PET-OMat-S+D3(BJ) (machine-learned potential) gives Rb3Ag3Sb2 (R-3m) a shear modulus (Hill average) of 7.86 GPa, a Young's modulus (Hill average) of 20.80 GPa, an elastic constant C11 of 30.44 GPa, an elastic constant C12 of 11.43 GPa, an elastic constant C13 of 14.26 GPa and an elastic constant C33 of 37.90 GPa.

r²SCAN gives cubic perovskite cesium magnesium chloride (Pm3̄m, #221) an energy of formation of -2.2 eV/atom.

r2SCAN-L gives Si2GeSn (R3m) (+1.6% biaxial strain in the (0001) plane) a density of states within about 0.2 eV of the Fermi level of 0.025 states/eV per atom, an energy relative to the unstrained cell of 4.443 meV/atom and a mean in-plane stress, positive in tension of 2.324 GPa.

In the lab, AgIn2 (I4/mcm) shows a volume of 22.17 Å³/atom (diffraction). optB88-vdW predicts that φ-AgIn₂ has a volume of 23 Å³/atom.

r2SCAN+SOC predicts that MgBeHg2Te4 (I-42m) has an energy of formation of -0.5 eV/atom.

HSE06 gives Ba1 Ca1 O4 Sr2 (Cmmm, #65) a computed band gap of 4.2 eV.

PBEsol predicts that AgAlS2 (P3m1) has a static permittivity of 20.

r²SCAN predicts that Mo1 Si4 Ti1 Zr2 (Pm, #6) has a density of states within about 0.2 eV of the Fermi level of 0.495 states/eV per atom.

PET-OMat-S (machine-learned potential) gives F2 Fe1 O2 Sr2 (I4/mmm, #139) (-1.2% uniaxial strain along [110]) a lowest optical phonon at the zone centre (negative if imaginary) of 114.3 cm⁻¹.

PBEsol gives Au1 F5 Sr1 (P1̄, #2) (remark: doubtful) a mean electron mass of 2.08 m_e.

LDA predicts that Au2 Rh1 Y1 (I4/mmm, #139) has a density of states within about 0.2 eV of the Fermi level of 0.324 states/eV per atom and a mean Fermi velocity of 4.784 10⁵ m/s.

SOGGA gives Hg4 Mg2 S5 Se1 (Cm, #8) an energy of formation of -0.5 eV/atom.

r²SCAN predicts that Na2ZnSnSTe3 (Cm) has a mean distance from the Na site to its 4 nearest neighbours of 2.970 Å.

HSEsol predicts that Al2 Cr1 N3 Y6 (C2/m, #12) (remark: not the ground state; doubtful: the cell and its end members may not have kept one structure) has an energy of mixing from Y2CrN and Y2AlN in the R-3m structure of -6.172 meV/atom.

r2SCAN-L gives C2 Mo1 N2 Nb3 (P4/mmm, #123) a volume of 11 Å³/atom.

Experiment gives unstrained PdSe2 (layered pentagonal, Pbca) a band gap of 0.5 eV (optical transmission and reflection). HISS predicts that 1T-palladium diselenide (+2.25% shear strain between [0001] and [1-100]) has a computed band gap of 0.0 eV.